Simulation summary

HSE06 hybrid DFT run on Ti3WRu4 (R-3m, rhombohedral), (11-20) face, film thickness 6.5 Å finished: work function Φ = 4.73 eV
HSE12 run on zinc molybdenum oxide (P2_1/c, monoclinic), (010) face, film thickness 10.2 Å finished: computed E_g^dir = 5.863 eV; vs measured: bulk ZnMoO4 (P2/c): band gap 3.17 eV (powder, diffuse reflectance)
vdW-DF-cx run on TiIrCoGe (I-4m2, tetragonal) (remark: doubtful: it includes the strain energy of another functional's geometry) finished: ΔE_f = -0.58 eV/atom
rVV10 run on Ga2Te5 (Cmc21), sheet, 2 layers finished: direction-averaged hole mass m_h (harmonic mean) = 0.401 m_0
optB88-vdW run on TiTa2Si2 (P4/mbm, tetragonal), (100) face, film thickness 9.9 Å finished: work function Φ = 4.49 eV
DFT (PBEsol) run on Ti3TaPt2Al6 (Imm2, orthorhombic), neutral V_Al center (site 2 of 6), 24-atom supercell, referenced to the pure elements finished: formation enthalpy = 2.29 eV
r2SCAN50 run on Y2GeMoO8 (I-4), La substituting for Y (site 2 of 2), 25% La finished: computed widest DOS gap near the Fermi level E_F = 7.379 eV, computed HOMO-LUMO gap = 7.379 eV
DFT (PBEsol) run on BaCuAs (P2_13, cubic), (001) face, film thickness 16.5 Å finished: specific surface energy = 0.69 J/m^2